Computed values

Formula, Symmetry, Theory, SOC-corrected r2SCAN band gap [eV], experiment
K2BaBe2H8, "R-3m, #166", r2SCAN + spin-orbit coupling, 4.51, -
Na3Sc3TeS8, "R-3m, #166", r2SCAN + spin-orbit coupling, 1.89, -
SrZn3(CO3)4, "R32, #155", r2SCAN + spin-orbit coupling, 4.59, -
CdGaTaO5, "C2/c, #15", r2SCAN + spin-orbit coupling, 3.08, -
Cs2Te2O5, "Pbca, #61", r2SCAN + spin-orbit coupling, 2.95, -
KCdSeF, P63mc, r2SCAN + spin-orbit coupling, 1.96, -
C13H10N2O4, "P2_1, #4", r2SCAN + spin-orbit coupling, 2.34, -
Tl2TiW3O12, "R-3m, #166", r2SCAN + spin-orbit coupling, 2.80, -
Ir(SH)Se, "P3m1, #156", r2SCAN + spin-orbit coupling, 1.42, -
Ba2SiS4 (barium thiosilicate), "P2_1/m, #11", r2SCAN + spin-orbit coupling, 3.54, -
K3ScS3, "C2/m, #12", r2SCAN + spin-orbit coupling, 2.92, -
NaCd4P3, "R-3m, #166", r2SCAN + spin-orbit coupling, 0.37, "NaCd4P3 (R-3m): band gap = 1.0 eV (nanostructure, diffuse reflectance)"
C26H28Cl2N4O2RuS2, "C2, #5", r2SCAN + spin-orbit coupling, 2.36, -
Fr5CuO2Te, "P4/mmm, #123", r2SCAN + spin-orbit coupling, 0.56, -
Na4ScRh3O8, "R-3m, #166", r2SCAN + spin-orbit coupling, 1.64, -
CsNbMoO6, "P3, #143", r2SCAN + spin-orbit coupling, 3.44, -
CsIr(SO4)2, "C2/m, #12", r2SCAN + spin-orbit coupling, 2.17, -
KLiHgTe2, I-4m2, r2SCAN + spin-orbit coupling, 0.85, -
Na3Cd2PaS6, "C2/m, #12", r2SCAN + spin-orbit coupling, 1.81, -
CdIn2I2Cl2, C2/m, r2SCAN + spin-orbit coupling, 2.30, -
CdSe, P63/m, r2SCAN + spin-orbit coupling, 1.29, CdSe (phase not stated): band gap = 1.73 eV (bulk macrocrystals)
BeB2H6, "Ibam, #72", r2SCAN + spin-orbit coupling, 5.67, -
C24H34N2O10, P-1, r2SCAN + spin-orbit coupling, 3.10, -
Ba2(ClO2)4·7H2O, "C2/c, #15", r2SCAN + spin-orbit coupling, 3.11, -